Computed values

formula, space group, case, functional, remark, result, observed
Ba2SnPb3O6, P1, -, LAK, doubtful: it includes the strain energy of another functional's geometry, formation energy -1.97 eV per atom, -
HfPtS2 (hafnium platinum sulfide), "R-3m, rhombohedral", -, HSE06, without LO-TO splitting, highest zone-center phonon 465 cm⁻¹, -
intermetallic TiHfNbIr, "F-43m, cubic", -, r2SCAN+SOC, -, formation energy -0.53 eV per atom, -
Bi2TeO6, Ccce, -, r²SCAN, -, computed band gap 1.97 eV, -
Ti3PtS4Se2Te2, "P1, triclinic", fixed Sn3PtS4Se2Te2 cell, HSE06+D3(BJ), doubtful: this method may have relaxed the cell to another structure than the given one, computed smallest direct gap 0.849 eV, -
LiAgO (lithium silver oxide), "Cmmm, orthorhombic", -, r2SCAN-L, -, volume 12.2 Å³ per atom, -
CaCdSn3O8 (calcium cadmium tin oxide), "Cm, monoclinic", -, r²SCAN, -, mean distance from the Cd site to its 6 nearest neighbours 2.379 Å, -
LiIrO2, P-3m1, -, SevenNet-l3i5 (machine-learned potential), -, formation energy -0.95 eV per atom, -
AgZn2I5, P1, at 1.5 GPa, r²SCAN, -, lowest optical phonon at the zone centre (negative if imaginary) 20.44 cm⁻¹; mean electronic relative permittivity 4.763; long-wavelength refractive index (mean over directions) 2.182, -
CdO, P42/mnm, -, PET-OMAD-S (machine-learned potential), without LO-TO splitting, highest zone-center phonon 475 cm⁻¹, "CdO (rocksalt, Fm-3m): highest zone-centre phonon = 262 cm⁻¹ (infrared measurements)"
Ba2CuO3 (barium copper oxide), "Immm, orthorhombic", -, r²SCAN, -, volume 17.0 Å³ per atom, -
In2Ga2BNP4, "Cm, monoclinic", -, LDA, doubtful: it includes the strain energy of another functional's geometry, formation energy -0.18 eV per atom, -
LiTlBr2, Cmcm, -, SevenNet-l3i5 (machine-learned potential), -, volume 31.1 Å³ per atom, -
Fe4Zn3GaAl4, Imm2, -, PBEsol, -, mean distance from Zn to its 14 nearest neighbours 2.720 Å, -
intermetallic CaCdBi, "I4/mmm, tetragonal", -, BEEF-vdW, -, volume 30.1 Å³ per atom, -
AgAuAl2S4, I-4, -, N12, -, highest zone-centre vibration of the computed cell 445.9 cm⁻¹, -